First-principles data

Calculations on AlGa2As2Sb (Cm) with PET-OMAD-S+D3(BJ) (machine-learned potential) yield a V/N of 23.8 Å^3/atom.

Calculations on Sc2YN3 (C2/m) (+3% biaxial strain in the (100) plane) with DFT-PBE yield a V/N of 13.2 Å^3/atom.

As measured, LaAlO3 (Pm-3m) has a volume of 11.11 Å³/atom (diffraction). Calculations on lanthanum aluminate (I4/mcm) with DFT-PBEsol yield a V/N of 10.8 Å^3/atom.

Calculations on hafnium titanate (P2/c) (-0.8% biaxial strain in the (001) plane) with PET-OMat-S (machine-learned potential) yield a V/N of 11.2 Å^3/atom.

Calculations on W3TaGe2Si6 (C2/m) with DFT-PBE yield a V/N of 14.4 Å^3/atom.

With PET-OMat-S (machine-learned potential), we obtain for InPd2 (P63/mmc) (at 6 GPa) a V/N of 16.4 Å^3/atom.

Calculations on Al2CuNi (P4/mmm) (-4.5% biaxial strain in the (110) plane) with DFT-PBE yield a V/N of 11.9 Å^3/atom.

In experiments on unstrained MoN (P63mc), the volume is 10.01 Å³/atom (diffraction). With PET-OMAD-S (machine-learned potential), we obtain for NiAs-type molybdenum mononitride (-1.5% uniaxial strain along [0001]) a V/N of 9.7 Å^3/atom.